First-principles data

r²SCAN gives Na2MgSiS4 (C2, #5) (remark: without LO-TO splitting) a top zone-centre optical mode of 522 1/cm.
r²SCAN gives NaTi2N3 (Cmc21, #36) a formation energy per atom of -1.42 eV per atom.
an independent-particle absorption spectrum (r2SCAN+rVV10, shifted to HSE06's gap) gives In2Sn17 (P1, #1) a birefringence value (Δn) at λ = 589 nm of 0.628, a refractive index at 589 nm of 4.67 and a theoretical blueshift of the optical absorption onset from the electronic band gap of 0.16 eV.
r2SCAN with independent particles and HSE06's gap, at long wavelengths gives K2SnI4 (C2/m, #12) (gap: HSE06, wavelength: 589, thickness: 500) a zero-frequency IPA refractive index n(0) of 1.93 and a long-wavelength birefringence in the independent-particle approximation of 0.059.
r²SCAN gives LiYRh3Ir (R3m, #160) (remark: the magnetic order is undecided) a magnetic moment of 0.11 μ_B/atom.
r²SCAN gives K2HgO2 (I4/mmm, #139) a static dielectric constant ε0 of 6.0.
r²SCAN predicts that Cr4NbN5 (P-6m2, #187) has a formation energy per atom of -0.91 eV per atom.
r2SCAN+rVV10 gives CsSiI3 (Pm-3m, #221) a formation energy per atom of -0.79 eV per atom.
r2SCAN+rVV10 predicts that AlSi3As (Cc, #9) has a theoretical EP at the smallest direct gap of 0.32 eV and a theoretical blueshift of the optical absorption onset from the electronic band gap of 0.73 eV.
optB86b-vdW predicts that nitric acid monohydrate (R3, #146) has a ρ of 1.81 g cm⁻³ and a signed distance to the hull of all other phases (positive above) of 9 meV/atom. As measured, (H3O)NO3 (solid, Pna21) has a density of 1.764 g/cm³ (194 K).
r²SCAN gives Ni2Zn3 (P4/m, #83) a ρ of 8.69 g cm⁻³, a signed distance to the hull of all other phases (positive above) of 27 meV/atom, an E_coh of 2.95 eV per atom and an electronic DOS g(EF) of 0.40 per eV per atom.
r²SCAN predicts that ScCuSi (Pmma, #51) has a magnetic moment of 0.00 μ_B/atom.
r²SCAN predicts that NaTl3Cl4 (Pm-3m, #221) has a formation energy per atom of -1.35 eV per atom.
r²SCAN predicts that Li4Mn2CuAs3 (P63/mmc, #194) has a ρ of 4.17 g cm⁻³ and an E_coh of 3.17 eV per atom.
r2SCAN+rVV10 predicts that Cd7Te6I2 (P-4m2, #115) has an average electron effective mass of 0.14 m_e.
HSE gives LaSb5O12 (R-3m, #166) a theoretical direct band gap of 4.95 eV.
r²SCAN predicts that NaSc2CF2 (P-3m1) has a ρ of 3.49 g cm⁻³, a signed distance to the hull of all other phases (positive above) of 57 meV/atom, an E_coh of 5.28 eV per atom and an electronic DOS g(EF) of 0.29 per eV per atom.
r²SCAN predicts that BaGa2AsH2 (Cm, #8) has a theoretical direct band gap of 0.81 eV.
PBE0 predicts that chalcopyrite NaPN2 (I-42d) has a magnetic moment of 0.00 μ_B/atom.
r²SCAN gives InTiNbO6 (P42, #77) (remark: without LO-TO splitting) a top zone-centre optical mode of 827 1/cm.
rev-vdW-DF2 gives Na3HS (R-3c, #167) a theoretical direct band gap of 3.20 eV.
GGA-PBEsol predicts that calcium hafnium sulfide (Cmcm, #63) has a ρ of 5.08 g cm⁻³.
r²SCAN gives NaAs (P21/c, #14) a formation energy per atom of -0.52 eV per atom. In experiments on NaAs (P212121), the formation enthalpy is -96.2 kJ/mol (single crystal, 298.15 K).
r2SCAN+rVV10 gives Rb2Cd3SnAs4 (Cm, #8) a magnetic moment of 0.00 μ_B/atom.
r²SCAN predicts that CaAu2Si2 (I4/mmm, #139) has a ρ of 8.63 g cm⁻³, a signed distance to the hull of all other phases (positive above) of -3 meV/atom, an E_coh of 4.15 eV per atom and an electronic DOS g(EF) of 0.26 per eV per atom.
r2SCAN+rVV10 predicts that Ba2IrNbO6 (Fm-3m, #225) has a ρ of 8.23 g cm⁻³, a signed distance to the hull of all other phases (positive above) of 3 meV/atom and an E_coh of 6.28 eV per atom.
rev-vdW-DF2 predicts that Sr2MgH6 (P-3m1, #164) has a magnetic moment of 0.00 μ_B/atom.
r2SCAN+rVV10 gives BiGeSbSe4 (R3m, #160) a ρ of 6.48 g cm⁻³, a signed distance to the hull of all other phases (positive above) of 30 meV/atom and an E_coh of 3.19 eV per atom.
r²SCAN predicts that Y2OS2 (P21/c) has a volume per atom of 19.3 Å³/atom. Experimentally, it has a volume of 19.20 Å³/atom (293 K, diffraction).
r²SCAN predicts that TiP2S6 (Fdd2, #43) has a formation energy per atom of -0.70 eV per atom.
r²SCAN predicts that Nd2Ti3O9 (C2/m, #12) has an optical permittivity ε_opt of 5.52, a lowest optical phonon frequency ω_opt(Γ) of 52 1/cm, a max. Gamma-point phonon frequency (incl. LO/TO splitting) of 1032 1/cm and an average frequency of the IR-active modes of 150 1/cm.
r2SCAN+rVV10 predicts that delta-Pd2Al3 has a volume per atom of 15.8 Å³/atom.